With rigid-ion Morse (force field), we obtain for alpha-SrSiO3 (space group C2/c) (+0.8% biaxial strain in the (100) plane) a volume per atom of 15.5 Å³ per atom. When unstrained SrSiO3 (C2/c) is measured, the volume is 14.92 Å³/atom (293 K, diffraction).
With PET-OMat-S (machine-learned potential), we obtain for CoPd3Si8 (space group Cmmm, #65) a lowest Γ-point phonon frequency excluding acoustic modes (imaginary reported as negative) of 26.26 1/cm.
Calculations on Cs2LiGaF6 (space group Fm-3m) with DFT-PBEsol yield a theoretical band gap of 6.08 eV.
With PET-OMat-S (machine-learned potential), we obtain for InGaAl2Sb3As (space group Cm, #8) a longitudinal acoustic velocity (polycrystalline average) of 4.223 km s⁻¹, a vt (polycrystal) of 2.391 km s⁻¹ and an elastic Debye temperature θD of 255.1 K.
With DFT-PBEsol, we obtain for FrCs3I4 (space group Cmmm, #65) (remark: without LO-TO splitting) a maximum zone-center phonon frequency (no LO-TO splitting) of 64 1/cm.
With DFT-HSE06, we obtain for HfSeH2 (space group R3m) (-2.25% biaxial strain in the (0001) plane, other dimensions held) a theoretical band gap of 0.97 eV.
Calculations on Zn3S2Se (space group Imm2, #44) with Stillinger-Weber (force field) yield a lowest Γ-point phonon frequency excluding acoustic modes (imaginary reported as negative) of 115.1 1/cm.
With DFT-HSE06, we obtain for Al6WO12 (space group R-3, #148) (at 2 GPa) a theoretical minimum direct energy gap of 4.298 eV.